First-principles data

HfCo2B2 (I4/mmm) | HSE06 | near-Fermi-level density of states (DOS, window half-width ≈ 0.2 eV) 0.241 states/eV per atom
NbV2Zn3 (C2/m) | HSE06 | softest optical mode frequency at q = 0 (negative if unstable) 143.0 cm^-1
ordered Zn0.5Cd0.5Te (Pmc21) | r²SCAN+D4 | ΔEf -0.53 eV/atom
InTe (C2/m) | MACE-MPA-0+D3(BJ) (machine-learned potential) | cell volume per atom 34.5 Å^3/atom [lab value: InTe (Fm-3m): volume = 29.22 Å³/atom (diffraction)]
Zr3As (Pm-3n) | optPBE-vdW | Poisson's ratio from the Hill-averaged bulk and shear moduli 0.361 | speed of sound (longitudinal, polycrystalline) 4.564 km s⁻¹ | polycrystalline shear wave velocity 2.131 km s⁻¹ | θD from the mean sound velocity 260.4 K
Rb6OTe2 (P-3m1) | r²SCANh | calculated Eg 2.46 eV
rock-salt BaO (Fm-3m), -1% isotropic strain within the (001) plane | PBEsol (remark: doubtful: two programs disagree under PBEsol; without LO-TO splitting) | ω_max(Γ) 122 cm^-1 [lab value: unstrained BaO (Fm-3m): highest zone-centre phonon = 146 cm⁻¹ (infrared TO mode)]
FrAgCu2Se2 (C2/m), +2% equibiaxial strain in (010), other strain components zero | HSE06 | calculated Eg 2.62 eV
hexagonal Na3Sb (P63/mmc), at 8 GPa | PBEsol (remark: without LO-TO splitting) | ω_max(Γ) 264 cm^-1
Ta3AlC2 (P63/mmc), at 8 GPa | r2SCAN | unit cell dimension a 3.057 Å | lattice parameter c 18.98 Å | mass density 12.84 g cm⁻³ | average nearest-neighbor distance 2.280 Å | smallest first-neighbour distance of carbon 2.170 Å | largest C–ligand distance in the first coordination shell 2.193 Å [lab value: Ta3AlC2 (P63/mmc) at ambient pressure: a = 3.09, c = 19.16 Å, density = 12.2 g/cm³ (theoretical density from lattice parameters)]
ordered Cs1.5K0.5AuAs0.5P0.5 (Pm), +2% isotropic strain within the (001) plane | PBEsol (remark: doubtful) | ε(0) 15.8
TiSnO4 (I-4m2), +1.5% isotropic strain within the (001) plane | r2SCAN | ΔE vs. the undeformed cell 4.348 meV per atom | mean in-plane stress σ∥ (positive = tensile) 3.847 GPa
MgIn2SnAs4 (I-42m), +0.5% biaxial strain in the (001) plane | evGW0@r²SCAN | calculated Eg (direct) 0.873 eV
In2Ni2Te (P-6m2) | PBEsol | near-Fermi-level density of states (DOS, window half-width ≈ 0.2 eV) 0.719 states/eV per atom | spin polarization P close to the Fermi level -7.93 % | maximum local spin moment 0.157 μ_B | polycrystalline shear modulus in the Voigt-Reuss-Hill approximation 23.77 GPa | isotropic Young's modulus in the Voigt–Reuss–Hill (VRH) scheme 65.47 GPa | C11 134.1 GPa
V4SiC2S (P-6m2) | PET-OMat-S (machine-learned potential) | C44 148.3 GPa | Poisson's ratio from the Hill-averaged bulk and shear moduli 0.239 | speed of sound (longitudinal, polycrystalline) 8.067 km s⁻¹ | polycrystalline shear wave velocity 4.723 km s⁻¹ | θD from the mean sound velocity 694.0 K
chalcopyrite ZnGeN2 | HSE06 | conduction-band effective mass 0.21 m0